Simulation summary

PET-MAD-S 1.6 (machine-learned potential) gives Zn6InBi in R-3m (remark: without LO-TO splitting) a highest-frequency Γ mode without LO–TO splitting of 206 cm^-1. Measurements on unstrained AlSb (F-43m) find a highest zone-centre phonon of 319 cm⁻¹ (infrared reststrahlen reflectivity). GGA-PBEsol predicts that wurtzite AlSb (-3% (0001) biaxial strain) (remark: without LO-TO splitting) has a highest-frequency Γ mode without LO–TO splitting of 332 cm^-1. GGA-PBE gives ordered GaP0.8As0.2 in R3m (remark: without LO-TO splitting) a highest-frequency Γ mode without LO–TO splitting of 368 cm^-1. GGA-PBEsol gives ordered Mg0.5Zn0.5SiO3 in R3 (remark: without LO-TO splitting) a highest-frequency Γ mode without LO–TO splitting of 773 cm^-1. GGA-PBE gives Al2NP in P3m1 (-0.75% (10-10) biaxial strain) (remark: without LO-TO splitting) a highest-frequency Γ mode without LO–TO splitting of 640 cm^-1. rVV10 predicts that Ga2NP in P-6m2 (in the Al2NP lattice) (remark: without LO-TO splitting) has a highest-frequency Γ mode without LO–TO splitting of 581 cm^-1. EAM (force field) gives PdPt5 in P-6m2 (remark: without LO-TO splitting) a highest-frequency Γ mode without LO–TO splitting of 170 cm^-1. r²SCAN predicts that ScAlO3 in R32 (remark: without LO-TO splitting) has a highest-frequency Γ mode without LO–TO splitting of 695 cm^-1. PET-OMat-S (machine-learned potential) gives AgCuIn4 in I422 (remark: without LO-TO splitting) a highest-frequency Γ mode without LO–TO splitting of 162 cm^-1. Measurements on unstrained NbC (Fm-3m) find a zone-centre TO phonon of 17 THz, or 567 cm⁻¹ (zone-centre optical mode, TO and LO not distinguished). GGA-PBE predicts that cubic NbC (+2.25% (001) biaxial strain) (remark: without LO-TO splitting) has a highest-frequency Γ mode without LO–TO splitting of 542 cm^-1. PET-MAD-S 1.6 (machine-learned potential) predicts that CaZrPd4Bi2 in R-3m (remark: without LO-TO splitting) has a highest-frequency Γ mode without LO–TO splitting of 182 cm^-1. MACE-MPA-0 (machine-learned potential) gives Sr2ZrSnO6 in Fm-3m (remark: without LO-TO splitting) a highest-frequency Γ mode without LO–TO splitting of 777 cm^-1. Stillinger-Weber (force field) gives ordered Hg0.5Zn0.5S0.5Te0.5 in P3m1 (remark: without LO-TO splitting) a highest-frequency Γ mode without LO–TO splitting of 415 cm^-1. As measured, MgSiO3 (R-3) has a highest zone-centre phonon of 802 cm⁻¹ (powder, 293 K, Raman spectroscopy). SevenNet-0 (machine-learned potential) predicts that MgSiO3 in Imm2 (remark: without LO-TO splitting) has a highest-frequency Γ mode without LO–TO splitting of 864 cm^-1. PET-OMat-S (machine-learned potential) predicts that LaZrTaO6 in P312 (remark: without LO-TO splitting) has a highest-frequency Γ mode without LO–TO splitting of 711 cm^-1. PW91 gives a two-dimensional (2D) nanosheet of GaS (remark: without LO-TO splitting) a highest-frequency Γ mode without LO–TO splitting of 358 cm^-1.